Benchmark for Hg2TeO3 (Pma2)

Density: measured: 8.108 g/cm³ (magnolite, calculated from X-ray cell) | calculated: r2SCAN+D4 7.96 g/cm³; r2SCAN+D3(BJ) 8.122 g/cm³; r2SCAN+rVV10 8.22 g/cm³; rVV10 7.84 g/cm³
Volume: measured: 19.69 Å³/atom (diffraction) | calculated: rVV10 20.36 Å³/atom; r2SCAN+rVV10 19.43 Å³/atom; MACE-MPA-0+D3(BJ) (machine-learned potential) 20.81 Å³/atom; PBE+D3(BJ) 20.03 Å³/atom; r2SCAN+D4 20.05 Å³/atom; r2SCAN+D3(BJ) 19.63 Å³/atom